{"compound": "MnCr4VS8", "space_group": "C2/m", "method": "DFT (r2SCAN)", "ΔHf [eV per atom]": -1.11}
{"compound": "potassium iron oxide (KFeO₂)", "space_group": "Fd3̄m", "method": "r²SCAN+U", "ΔHf [eV per atom]": -1.64, "experiment": "KFeO2 (Pbca): formation enthalpy = -691 kJ/mol, or -1.79 eV/atom (298 K, thermochemical tables)"}
{"compound": "iron chloride (FeCl₃)", "space_group": "R3̄", "method": "PBE+U", "ΔHf [eV per atom]": -1.06, "experiment": "FeCl3 (BiI3 type, R-3): formation enthalpy = -95.46 kcal/mol (298 K)"}
{"compound": "Te₃O₈", "space_group": "C2", "method": "DFT (r2SCAN)", "ΔHf [eV per atom]": -0.96}
{"compound": "WRu4Al3", "space_group": "Im-3m", "method": "DFT (r2SCAN)", "ΔHf [eV per atom]": -0.62}
{"compound": "cesium silver chromium oxide (CsAgCrO₄)", "space_group": "P1", "method": "DFT (r2SCAN)", "ΔHf [eV per atom]": -1.63}
{"compound": "ordered Mg₀.₅Zn₀.₅SiO₃", "space_group": "C2/c", "method": "DFT (PBE)", "ΔHf [eV per atom]": -2.51}
{"compound": "VCO₃", "space_group": "R3̄c", "method": "DFT (PBE)", "ΔHf [eV per atom]": -1.52}
{"compound": "Sc-Os-Cu-Be compound Sc₃Os₃Cu₂Be", "space_group": "C2/m", "method": "DFT (r2SCAN)", "ΔHf [eV per atom]": -0.35}
{"compound": "Ca₅Mn₂O₄(OH)₈", "space_group": "P1̄", "method": "r²SCAN+U+rVV10", "ΔHf [eV per atom]": -2.14}
{"compound": "Mg(PO₂F₂)₂·2H₂O", "space_group": "P1̄", "method": "HSE06+D3", "ΔHf [eV per atom]": -2.17}
{"compound": "hafnium tungsten oxide (HfW₂O₈)", "space_group": "C2/m", "method": "hybrid DFT (HSE06)", "ΔHf [eV per atom]": -2.53}
{"compound": "uranium hafnium zirconium nitride (UHf₂ZrN₄)", "space_group": "P6̄m2", "method": "DFT (r2SCAN)", "ΔHf [eV per atom]": -1.85}
{"compound": "rubidium protactinium selenide (RbPaSe₃)", "space_group": "I4/mcm", "method": "r²SCAN+rVV10", "ΔHf [eV per atom]": -1.59}
{"compound": "LaThPN₄", "space_group": "P3̄m1", "method": "DFT (r2SCAN)", "ΔHf [eV per atom]": -1.43}
{"compound": "α-RbN₃", "method": "hybrid DFT (HSE06)", "ΔHf [eV per atom]": -0.05, "experiment": "formation enthalpy = -0.29 kJ/mol, or -0.000751 eV/atom"}
{"compound": "Zn₄B₆O₁₃", "space_group": "I4̄3m", "method": "DFT (r2SCAN)", "ΔHf [eV per atom]": -2.31}
{"compound": "lithium scandium zirconium oxide (LiScZrO₄)", "space_group": "Pnma", "method": "DFT (r2SCAN)", "ΔHf [eV per atom]": -3.39}
{"compound": "L12 Cu₃Al", "space_group": "Pm3̄m", "method": "DFT (r2SCAN)", "ΔHf [eV per atom]": -0.19, "experiment": "Cu3Al (phase not stated): formation enthalpy = -16.8 kcal/mol (298 K)"}
{"compound": "tantalum rhenium boride (TaRe₅B₂)", "space_group": "Amm2", "system": "NSP calculation", "method": "DFT (PBE)", "ΔHf [eV per atom]": -0.29}
{"compound": "LiBaCl3", "space_group": "C2221", "method": "r²SCAN+rVV10", "ΔHf [eV per atom]": -2.63}
{"compound": "MgSi(OH)6", "space_group": "P1", "method": "DFT (r2SCAN)", "ΔHf [eV per atom]": -1.73}
{"compound": "lithium lutetium gold oxide (Li₃Lu₄AuO₈)", "space_group": "Pm", "method": "hybrid DFT (HSE06)", "ΔHf [eV per atom]": -2.77}
{"compound": "B5Se9Cl3", "space_group": "P1", "method": "r²SCAN+rVV10", "ΔHf [eV per atom]": -0.35}